Simulation summary

YSi3 in Cmcm | HISS | calculated bandgap energy: 0.0 eV
Zr$_{2}$Mn$_{2}$Zn$_{6}$CuHg in R3m, rhombohedral, 1/1 SL | r2SCAN meta-GGA | net magnetization: 0.3 Bohr magnetons per atom
AgLaPd2Al2 in P-3m1 | RPA@r2SCAN | formation energy from the elements: -0.7 eV atom⁻¹
tin antimonide in Pmma, orthorhombic, 1/1 SL | OFR2 | DOS within ~0.4 eV of E$_{F}$: 0.472 states/eV per atom
full-Heusler FeCo$_{2}$Si | MACE-MPA-0 (machine-learned potential) | formation energy from the elements: -0.4 eV atom⁻¹; vs observed: formation enthalpy = -154 kJ/mol (powder, 298 K, high-temperature direct synthesis calorimetry)
NaAgCd2In2S6 in Pm, 1 + 1 superlattice | PET-OMat-S (machine-learned potential) | formation energy from the elements: -0.6 eV atom⁻¹
LaCo in P6$_{3}$/mmc, hexagonal | HSE06 hybrid DFT | calculated bandgap energy: 0.0 eV
copper indium ditelluride in Pmn2$_{1}$, orthorhombic | r2SCAN meta-GGA | length of lattice vector a: 4.425 Å | lattice constant b: 8.861 Å | lattice constant c: 6.212 Å | mass density: 5.911 g/cm³ | ⟨d$_{NN}$⟩: 2.633 Å | Cu–neighbour distance averaged over the 4 closest atoms: 2.592 Å; vs observed: CuInTe2 (chalcopyrite, I-42d): density = 6.1 g/cm³
EuLiTeH in P4/nmm, tetragonal | mBEEF (remark: doubtful: it includes the strain energy of another functional's geometry) | formation energy from the elements: -1.1 eV atom⁻¹
NiPtZn$_{6}$ in P4/mmm, tetragonal, 1/1 SL | DFT (PBEsol) (remark: doubtful: two programs disagree under PBEsol) | n at 193 nm: 0.990
RhIn$_{2}$ in Fm-3m, cubic | RPA@r2SCAN | formation energy from the elements: -0.3 eV atom⁻¹
Pd4Ag2ZnHg in P4/mmm, 1 + 1 superlattice | MACE-MPA-0 (machine-learned potential) | C44: 65.52 GPa | Poisson's ratio (Voigt–Reuss–Hill average): 0.370 | longitudinal acoustic velocity (polycrystalline average): 3.753 km/s | transverse acoustic velocity v$_{T}$ in polycrystalline form: 1.705 km/s | θ$_{D}$^el: 224.6 K
FeCoRuGe in R-3m, rhombohedral, 2/2 SL | PBEsol+DMFT | max. long-lived d moment (PM state): 2.704 μB | maximum short-time (τ = 0) d-shell moment: 2.884 μB
rock-salt zinc monosulfide | r2SCAN meta-GGA | mean atomic volume: 16 A^3/atom; vs observed: ZnS (10-layer polytype, P63mc): volume = 19.76 Å³/atom (diffraction)
rock-salt magnesium selenide in Fm-3m, cubic | DFT (PBEsol) | harmonic average of the effective mass of holes over crystal directions: 0.344 m₀
LaPtCu2 in R3m | r2SCAN meta-GGA | DOS within ~0.4 eV of E$_{F}$: 0.417 states/eV per atom
VWIr$_{4}$ in P2/c, monoclinic, 2/2 SL | r2SCAN+D3(BJ) | DOS within ~0.4 eV of E$_{F}$: 0.849 states/eV per atom
dialuminum tritelluride in I4$_{1}$md, tetragonal | PET-OMat-S (machine-learned potential) | mean atomic volume: 37 A^3/atom
LiIr2Sn2 in Pmmn | MACE-MPA-0 (machine-learned potential) | mean atomic volume: 18 A^3/atom
Hf$_{2}$TiN in Cmmm, orthorhombic | r2SCAN meta-GGA | mass density: 10.61 g/cm³ | ⟨d$_{NN}$⟩: 2.177 Å | length of lattice vector a: 4.568 Å | lattice constant b: 9.172 Å | lattice constant c: 3.129 Å | Ti–neighbour distance averaged over the 2 closest atoms: 2.284 Å
nickel disilicide in Fm-3m, cubic | rSCAN | mean atomic volume: 13 A^3/atom; vs observed: volume = 13.17 Å³/atom (diffraction)
CoPdMnNi in R3m, rhombohedral, 1/1 SL | r2SCAN meta-GGA (remark: doubtful) | mean atomic volume: 13 A^3/atom
NbWGa in I4mm, tetragonal | DFT (PBEsol) | mean atomic volume: 16 A^3/atom
Ir2TaScSb2 in Pmn2_1 | DFT (PBEsol) (remark: doubtful: the result may have an error that comes from the set-up or the analysis) | harmonic average of the effective mass of holes over crystal directions: 0.713 m₀